Simulation summary

Ag2TaNbO6 (R3), -1% biaxial strain in the (0001) plane
functional: DFT (PBE)
strain energy E_s: 1.925 meV per atom
mean in-plane normal stress in the tension-positive convention: -2.272 GPa

SnGeS₃Se (Ima2, no. 46), +1.5% equibiaxial strain in (001)
functional: DFT (PBEsol)
strain energy E_s: 2.630 meV per atom
mean in-plane normal stress in the tension-positive convention: 1.315 GPa

K2Li8TaNbO10 (P1), +0.8% biaxial strain in the (010) plane
functional: DFT-LDA
atomic volume: 10 A^3/atom

BaSi₆ (Cmcm, no. 63)
functional: PBE+D3
atomic volume: 20 A^3/atom
measured: volume 19.84 Å³/atom (293 K, diffraction)